First-principles data

| crystal | space group | case | functional | remark | result | observed |
|---|---|---|---|---|---|---|
| trigonal Na$_{2}$OSe | P31m, no. 157 | - | SevenNet-0 (machine-learned potential) | - | volume 20.3 Å^3/atom | - |
| monoclinic P$_{2}$Pt | C2/c, no. 15 | - | PET-OMat-S (machine-learned potential) | - | volume 17.1 Å^3/atom | P2Pt (Pa-3): volume = 15.40 Å³/atom (diffraction) |
| Zr3TiGaAl3 | Pm | - | PBE | - | lattice parameter along the a axis 6.002 angstrom; b-axis length 3.003 angstrom; lattice constant c 8.198 angstrom; calculated density 5.307 g cm⁻³; ⟨d$_{NN}$⟩ 2.897 angstrom; cell angle beta (conventional cell) 90.02 deg | - |
| monoclinic Cd$_{4}$S$_{4}$SeZn | Cm, no. 8 | +1.2% strain applied along the [010] axis | PBEsol | - | strain energy E$_{s}$ 0.522 meV atom⁻¹; uniaxial stress σ (positive in tension) 0.646 GPa | - |
| beta-Ag$_{2}$Te | P2$_{1}$/c, no. 14 | -0.75% biaxial strain parallel to (001) | r2SCAN | - | volume 22.9 Å^3/atom | unstrained Ag2Te (P21/c): volume = 22.61 Å³/atom (diffraction) |
| rhombohedral Fe$_{2}$Ni$_{5}$ | R-3m, no. 166 | +1.5% biaxial strain parallel to (11-20) | PBEsol | - | lattice constant c 43.17 angstrom; calculated density 8.894 g cm⁻³; ⟨d$_{NN}$⟩ 2.432 angstrom; shortest Fe–neighbor distance in the first coordination shell 2.432 angstrom; largest Fe–ligand distance in the first coordination shell 2.623 angstrom; (11-20) out-of-plane strain -1.063 % | - |
| cubic InMg$_{2}$Tl | F-43m, no. 216 | - | PBE | - | E$_{form}$ 0.04 eV atom⁻¹ | - |
| Sr2TiSnO6 | P4/mmm | - | HSE06 | - | theoretical E$_{gap}$ 3.40 eV | - |
| KHgCl3 | Pm-3m | - | PBE | doubtful | average DOS within approximately ±0.2 eV of the Fermi level 0.078 states/eV per atom | - |
| hexagonal CdS | P6$_{3}$mc, no. 186 | fixed CdSe cell | PBE | - | theoretical E$_{g}$ (direct) 0.748 eV | unstrained CdS (P63mc): band gap = 2.4 eV (bulk) |
| MoTe$_{2}$ | - | atomically thin sheet, +1.5% in-plane biaxial strain | PBE | - | ionization energy 4.94 eV | - |
| tetragonal Cu$_{2}$LaSb$_{4}$Y | P4mm, no. 99 | +2.4% strain applied along the [100] axis | MACE-MPA-0 (machine-learned potential) | - | strain energy E$_{s}$ 3.524 meV atom⁻¹; uniaxial stress σ (positive in tension) 1.940 GPa | - |